According to DFT-r2SCAN, monoclinic Fr<sub>4</sub>SbAs<sub>5</sub> (space group Cm) has an atomic volume of 44.2 Å^3/atom. At the DFT-r2SCAN level, monoclinic RbAg<sub>3</sub>Te<sub>2</sub> (space group C2/m) shows an atomic volume of 36.6 Å^3/atom. According to DFT-r2SCAN, orthorhombic perovskite LuCoO<sub>3</sub> has an atomic volume of 10.0 Å^3/atom. When it is measured, the volume is 10.01 Å³/atom (diffraction). According to DFT-HSE06, triclinic CsLiCdO<sub>2</sub> (space group P-1) has an atomic volume of 17.5 Å^3/atom. At the DFT-r2SCAN level, tetragonal NiPd<sub>2</sub>Tl (space group P4/mmm) shows an atomic volume of 15.6 Å^3/atom. According to PET-OMat-S (machine-learned potential), tetragonal ScAgSe<sub>2</sub> (space group P-42<sub>1</sub>m) has an atomic volume of 22.1 Å^3/atom. According to DFT-r2SCAN, monoclinic NaLiNb<sub>2</sub>Te<sub>4</sub> (space group C2/m) has an atomic volume of 24.1 Å^3/atom. At the PET-OMat-S (machine-learned potential) level, triclinic Co<sub>3</sub>Rh<sub>5</sub>Zn<sub>4</sub>B<sub>4</sub> (space group P1) shows an atomic volume of 11.5 Å^3/atom. At the DFT-r2SCAN level, YZrBi (space group I4/mmm) shows an atomic volume of 26.6 Å^3/atom. According to r2SCAN+SOC, trigonal Rh<sub>2</sub>Pt (space group P-3m1) has an atomic volume of 14.3 Å^3/atom. According to SevenNet-l3i5+D3(BJ) (machine-learned potential), triclinic SnGe<sub>3</sub>Se<sub>4</sub>S<sub>4</sub> (space group P1) has an atomic volume of 25.6 Å^3/atom. According to Stillinger-Weber (force field), monoclinic Cd<sub>8</sub>TeSe<sub>4</sub>S<sub>3</sub> (space group Cm) has an atomic volume of 27.3 Å^3/atom. According to PET-OMat-S (machine-learned potential), rhombohedral ZrNbFeCo<sub>3</sub> (space group R3m) has an atomic volume of 13.4 Å^3/atom. At the DFT-r2SCAN level, Nb8TaAl3Mo4 (space group Pm-3m) shows an atomic volume of 17.0 Å^3/atom. At the DFT-PBEsol level, tetragonal Zr<sub>4</sub>CoPt (space group P4/mcc) shows an atomic volume of 18.7 Å^3/atom. At the HSE06+D3 level, monoclinic Hf<sub>2</sub>Zr<sub>3</sub>S<sub>7</sub>Se<sub>3</sub> (space group Cm) shows an atomic volume of 23.9 Å^3/atom.